Crystal, Symmetry, Case, Theory, Result, measured
Si2N2O, Cmc21, -2% biaxial strain in the (001) plane, GGA-PBEsol, lattice parameter a 8.752 Å; b-axis lattice constant 5.411 Å; lattice parameter c 4.886 Å; ρ_calc 2.876 g/cm^3; mean distance to the closest neighbouring atom 1.664 Å; d_min(O–first shell) 1.626 Å, "Si2N2O (Cmc21): a = 8.871, b = 5.491, c = 4.85 Å (diffraction, on the paper's own axes); unstrained Si2N2O (orthorhombic, Cmc21): density = 2.81 g/cm³ (theoretical (full) density)"
ordered MoS0.5SeTe0.5, P3m1, P = 4 GPa, PBE0, calculated minimum direct energy gap 2.122 eV, -